Ru2GeSi (P4/mmm); PBE; minimum optical phonon frequency ω_min at the Γ point (imaginary modes negative) 109.6 1/cm
GaBP2 (R3m), +5.4% shear strain between [0001] and [1-100]; LDA; ΔE vs. the undeformed cell 10.23 meV atom⁻¹; τ 3.814 GPa
Ca3BN3 (P4/mmm), -3.6% biaxial strain in the (001) plane; SevenNet-l3i5 (machine-learned potential) (remark: without LO-TO splitting); highest-frequency Γ mode without LO–TO splitting 1737 1/cm
defect chalcopyrite CdGa2S4 (I-4), at 1.5 GPa; LDA; electron band mass 0.21 m0 [expt.: CdGa2S4 (I-4) at ambient pressure: electron mass 0.19 m_e (single crystal, in the basal plane, 10 K, analysis of measured exciton spectra)]
RbScS2 (R-3m); PET-OMAD-S (machine-learned potential); cell volume per atom 23.5 Å3/atom [expt.: volume 23.98 Å³/atom (293 K, diffraction)]
WVGeSi3 (P4mm); PET-OMat-S (machine-learned potential); heat of formation -0.28 eV per atom
Sn4TeSe3 (Pm-3m); PBEsol; cell volume per atom 27.5 Å3/atom
Sn3Si5 (P-43m); PBEsol; Vickers hardness H_V from an empirical formula 6.337 GPa; longitudinal wave velocity of the polycrystalline aggregate 5.490 km s⁻¹; transverse sound velocity v_t of the polycrystalline aggregate 3.192 km s⁻¹; Debye temperature (elastic) 360.5 K